First-principles data

* ZnIn2TiO6 (R3), -4.5% uniaxial strain along [0001]: r²SCAN theoretical lowest direct band-gap energy E_dir 3.101 eV
* ZnAs (Pbca), at 12 GPa: PBEsol lowest zone-centre optic mode frequency (negative when imaginary) 40.06 cm^-1, lattice thermal conductivity at 300 K, averaged over x, y and z 3.146 W m-1 K-1, lattice thermal conductivity (κ_xx + κ_yy + κ_zz)/3 at 300 K with one isotope per element 3.162 W m-1 K-1 [observed: ZnAs (Pbca) at ambient pressure: thermal conductivity = 2 W/(m K) (295 K, total conductivity measured at 2-400 K)]
* Na2TeI6 (P-31m, no. 162): rVV10 (remark: without LO-TO splitting) top zone-centre optical mode 170 cm^-1
* LaYPd2 (P4/mmm, no. 123): PBEsol θ_D from the mean sound velocity 198.8 K
* trimanganese silicide (Mn3Si) (Pm-3m, no. 221), constrained to the Mn3Ge lattice: HISS theoretical bandgap energy 0.00 eV [observed: unstrained Mn3Si (Fm-3m): band gap = 0 eV (a metal, no gap)]
* CsKLiInCl6 (P3m1, no. 156): PET-OMat-S (machine-learned potential) formation enthalpy -1.81 eV/atom
* MgHf2Ti (P4/mmm, no. 123): MACE-MPA-0 (machine-learned potential) bulk modulus K 92 GPa
* Ca2TeCl2 (P-3m1, no. 164): GLLB-SC theoretical lowest direct band-gap energy E_dir 5.417 eV
* MgTiRuIr (F-43m, no. 216): PBEsol+SOC electronic DOS in a window of about ±0.2 eV centered on the Fermi energy 0.727 states/eV per atom
* MoTi4C5 (I4/m, no. 87): PBEsol mean atomic volume 9.9 A^3/atom
* cubic gallium mononitride: HSE06+BSE refractive index n at 589 nm with electron-hole interaction 2.551 [observed: refractive index = 2.3 (sphalerite, 298 K, average between LO phonon and gap (n infinity))]
* Mn2CoAl (F-43m, no. 216), (110) plane strained biaxially by +3%: r²SCAN (remark: doubtful: the run may have ended in a false, metastable or unconverged electronic or spin state) mean atomic volume 13.4 A^3/atom
* Zr2CO (R3m, no. 160): r²SCAN theoretical bandgap energy 0.00 eV
* AlBN2 (P3m1, no. 156), sheared by +6.75% between the [11-20] and [1-100] axes: SCAN+rVV10 energy difference ΔE with respect to the unstrained lattice 14.44 meV/atom, σ_shear 7.137 GPa
* FrPbF3 (R3c, no. 161): r2SCAN+SOC formation enthalpy -2.61 eV/atom
* TaNbVSi6 (P2, no. 3): BEEF-vdW mean atomic volume 14.0 A^3/atom
* TiMo3 (Cmcm, no. 63): PBEsol electronic DOS in a window of about ±0.2 eV centered on the Fermi energy 0.706 states/eV per atom
* CrAu8 (I4/mmm, no. 139): PBEsol+SOC net magnetic moment μ 0.48 μB/atom
* potassium diiodoaurate(I) (KAuI2) (P63/mmc, no. 194): PET-MAD-S 1.6 (machine-learned potential) (remark: doubtful: it relaxed to a cell whose proportions differ from the given one's by over 8%) polycrystalline shear modulus in the Voigt-Reuss-Hill approximation 1.98 GPa, polycrystalline Young's modulus (Hill) 5.49 GPa, elastic constant C11 8.99 GPa, elastic constant C12 4.54 GPa, elastic constant C13 10.32 GPa, elastic constant C33 24.82 GPa
* Mg2ScPd2 (C2/m, no. 12), uniaxial strain ∥ [001]: +0.8%: r²SCAN (remark: without LO-TO splitting) top zone-centre optical mode 280 cm^-1
* HfNbTi2C4 (Cmmm, no. 65): r²SCAN mean atomic volume 11.1 A^3/atom
* HgHfPd (P4/nmm, no. 129): PBEsol mean atomic volume 18.7 A^3/atom
* K5AuI2Br2 (Cm, no. 8): PBEsol mean clamped-ion dielectric constant 3.018, mean long-wavelength refractive index 1.737
* ScNbV2P2 (I4mm, no. 107): AM05 electronic DOS in a window of about ±0.2 eV centered on the Fermi energy 0.626 states/eV per atom
* Sr4SeSBr4 (C2/m, no. 12): HSE06+D3 theoretical bandgap energy 4.52 eV
* LaYPt2 (Amm2): GAM formation enthalpy -0.84 eV/atom
* MgTiIrPt (I-4m2, no. 119): PBEsol formation enthalpy -0.79 eV/atom
* SnSiO4 (I-4, no. 82): DD-RSH-CAM theoretical lowest direct band-gap energy E_dir 8.371 eV
* Zn3SSeTe (Cm, no. 8), sheared by +2.25% between the [001] and [010] axes: r²SCAN (remark: without LO-TO splitting) top zone-centre optical mode 300 cm^-1
* Cs2Rb2NaAg3S4 (Fmm2): PBEsol formation enthalpy -0.74 eV/atom
* NaTlS (P3m1, no. 156): N12 formation enthalpy -0.54 eV/atom
* Fe2Al3Ga (C2): PBEsol formation enthalpy -0.31 eV/atom